Computed values

[HSEsol] hexagonal sodium bismuthide (space group P6₃/mmc, #194): calculated minimum direct band gap = 0.223 eV; vs measured: Na3Bi (monolayer (single triple layer), (001) oriented, P63/mmc): band gap 0.44 eV (monolayer, film, 5 K, scanning tunnelling spectroscopy)
[HSE03] rhombohedral AlAs₂In₄P₃(112̄0) slab (space group R3m, #160), 8.3 Å film: calculated minimum direct band gap = 1.850 eV
[LDA] BaAgAs (space group P63/mmc) (remark: doubtful: the gap is so narrow that the bands may be crossed or inverted): calculated minimum direct band gap = 0.045 eV
[GGA-PBEsol] rhombohedral AlAs₂Ga₃P₂(112̄0) slab (space group R3m, #160), 5.9 Å film: calculated minimum direct band gap = 0.431 eV
[HSE06] tetragonal O₂PbSn (space group P4mm, #99): calculated minimum direct band gap = 2.544 eV
[optB88-vdW] AlBN₂, film, in (112̄0) orientation,, about 9 Å thick (on the ordered crystal's own axes), with Sb for the outermost Al: calculated minimum direct band gap = 3.270 eV
[HSE06@PBE] zinc oxide(101̄0) slab, 5.6 Å film: calculated minimum direct band gap = 2.992 eV; vs measured: bulk ZnO (P63mc): band gap 3.37 eV (powder, 10 K, photoluminescence)
[PBE0@PBE] orthorhombic O₂SZn₃(110) slab (space group Cmc2₁, #36), 5.2 Å film: calculated minimum direct band gap = 4.257 eV
[HSE06] monoclinic Al₄AsP₂Sb(010) slab (space group Cm, #8), 10.1 Å film: calculated minimum direct band gap = 1.559 eV
[PBE0@PBE] cubic thallium chloride(001) slab (space group Fm3̄m, #225), 13.1 Å film: calculated minimum direct band gap = 4.619 eV; vs measured: bulk TlCl (Pm-3m): smallest direct gap 3.42 eV
[LDA] monoclinic zirconium titanate(001) slab (space group P2/c, #13), 7.7 Å film: calculated minimum direct band gap = 2.331 eV; vs measured: bulk ZrTiO4 (alloy, Pbcn): band gap 3.65 eV (diffuse reflectance at room temperature)
[r2SCAN+D3(BJ)] rhombohedral gallium(II) sulfide (space group R3̄m, #166), atomically thin sheet, 3 layers: calculated minimum direct band gap = 2.252 eV; vs measured: GaS (3-layer polytype, R-3m): band gap 2.55 eV (film, room-temperature photoluminescence)
[GGA-PBE] monoclinic Al₄OsRu (space group C2/m, #12) (remark: doubtful: the gap is so narrow that the bands may be crossed or inverted): calculated minimum direct band gap = 0.421 eV
[HSE06@PBE] wurtzite boron nitride(101̄0) slab, 11.1 Å film: calculated minimum direct band gap = 6.238 eV; vs measured: BN (hexagonal (layered), P63/mmc): smallest direct gap 6.42 eV (film, 300 K, photocurrent excitation spectroscopy)
[HSE06] zinc-blende boron phosphide(110) slab (space group F4̄3m, #216), 8.0 Å film: calculated minimum direct band gap = 2.024 eV; vs measured: BP (F-43m): smallest direct gap 4.25 eV (film, photo- and electroreflectance)
[LDA] Ge2PBr (space group Pmn21): calculated minimum direct band gap = 1.092 eV
[HSE06@PBE] α-germanium selenide, atomically thin sheet, 4 layers: calculated minimum direct band gap = 1.371 eV; vs measured: GeSe (Pnma): smallest direct gap 1.52 eV (nanostructure, 4 layers, diffuse reflectance)
[r²SCAN] monoclinic magnesium titanate(001) slab (space group C2/m, #12), 19.1 Å film: calculated minimum direct band gap = 3.306 eV; vs measured: bulk MgTiO3 (R-3): band gap 3.7 eV (298 K)
[HSE06@PBE] Cd2ZnTe3 (space group P3m1): calculated minimum direct band gap = 1.331 eV
[HSE06@PBE] orthorhombic In₂SSe(100) slab (space group Pmn2₁, #31), 4.0 Å film: calculated minimum direct band gap = 2.039 eV
[GGA-PBEsol] h-scandium nitride (space group P6₃/mmc, #194): calculated minimum direct band gap = 1.055 eV; vs measured: ScN (rock-salt, Fm-3m): smallest direct gap 2.1 eV
[HSE06@PBE] Sn2S3Se (space group Pmc21): calculated minimum direct band gap = 1.535 eV
[HSE06@PBE] ZnF2, (001) film, about 8 Å thick: calculated minimum direct band gap = 6.159 eV
[PBE+D3(BJ)] 4H-tin disulfide, atomically thin sheet, 4 layers: calculated minimum direct band gap = 1.550 eV; vs measured: bulk SnS2 (P-3m1): smallest direct gap 2.88 eV (optical measurement)
[HSE06@PBE] magnesium oxide: calculated minimum direct band gap = 6.630 eV; vs measured: band gap 8.0 eV (rock-salt, approximate value)
[HSE06@PBE] silicon(111) slab, 15.7 Å film, hydrogen-capped: calculated minimum direct band gap = 2.397 eV; vs measured: bulk Si (Fd-3m): smallest direct gap 3.48 eV
[GGA-PBE] α-tellurium dioxide(001) slab, 7.4 Å film: calculated minimum direct band gap = 3.335 eV; vs measured: bulk TeO2 (alpha-TeO2 (paratellurite), P41212): smallest direct gap 3.79 eV (powder, diffuse reflectance spectroscopy)
[GGA-PBE] Sb2SeTe2 (space group Pm): calculated minimum direct band gap = 0.297 eV; vs measured: Sb2SeTe2 (alloy, R-3m): band gap 0.38 eV (4.2 K, infrared transmission)
[GGA-PBEsol] In2GaAl2As5 (space group R3m), (11-20) surface, 6.2 Å film: calculated minimum direct band gap = 0.520 eV
[HSE06@PBE] rhombohedral bismuth selenide: calculated minimum direct band gap = 0.509 eV; vs measured: band gap 0.22 eV (rhombohedral tetradymite, 10 K, luminescence)
[GGA-PBEsol] rhombohedral AsSbSnZn(112̄0) slab (space group R3m, #160), 8.5 Å film: calculated minimum direct band gap = 0.504 eV
[HSE06@PBE] wurtzite silicon carbide(101̄0) slab, 5.3 Å film, hydrogen-capped: calculated minimum direct band gap = 4.653 eV; vs measured: bulk SiC (3C, F-43m): smallest direct gap 5.8 eV (X5v-X1c critical point transition, assigned with band calculation, reflectivity)